Simulation summary

PBEsol, harmonic gives O2-LiCoO2 (space group P63mc) (element: Li) a lowest zone-centre optic phonon wavenumber calculated with PBEsol (negative when imaginary) of 62 cm⁻¹, an ω_max(Γ) (PBEsol, no NAC) of 629 cm⁻¹, a PBEsol-calculated frequency of the lowest-lying cell-doubling phonon (negative for an unstable mode) of 43 cm⁻¹, a GGA-PBEsol frequency of the leading phonon instability (negative, 0 if absent) of 0 cm⁻¹, a maximum phonon frequency (PBEsol) of 631 cm⁻¹ and a mean vibrational frequency calculated with the PBEsol functional of 413 cm⁻¹. As measured, LiCoO2 (rhombohedral layered, R-3m) has a highest zone-centre phonon of 595 cm⁻¹ (Raman spectroscopy).
r2SCAN+rVV10 gives rhombohedral KCd4P3 (space group R-3m) a formation energy per atom of -0.3 eV/atom.